Computed values

| Crystal | Symmetry | Case | measured | Theory | Result |
|---|---|---|---|---|---|
| CrCo2PdN | P4/mmm | +2.4% uniaxial strain along [001] | - | r²SCAN | reflectance at 589 nm 52.72 %; refractive index at 589 nm 2.846; extinction coefficient at 589 nm 3.047; refractive index at 193 nm 1.466; extinction coefficient at 193 nm 1.801 |
| InGeTe<sub>3</sub> | R-3 | (0001) in-plane biaxial strain of -1.5% | - | HSE06+D3 | theoretical smallest direct gap 1.202 eV; energy relative to the unstrained cell 4.815 meV/atom; mean in-plane stress, positive in tension -1.534 GPa |
| Rb2CaMgSb2 | P-4m2 | - | - | r²SCAN | formation energy -0.86 eV/atom |
| chalcopyrite-type zinc germanium diphosphide | - | +3% axial strain in the [110] direction | unstrained ZnGeP2 (I-42d): volume = 20.05 Å³/atom (diffraction) | GGA-PBEsol | volume 20.1 Å³/atom |